Crystal  Space group  Case  Functional  Band gap by HSE06 with 15% exact exchange [eV]  expt.
TaIrSn  F4̄3m  share: 15  HSE06 with 15% exact exchange  1.33  optical gap 2.4 eV (diffuse reflectance)
Ba2PdTiO5  Pmm2  share: 15  HSE06 with 15% exact exchange  0.73  -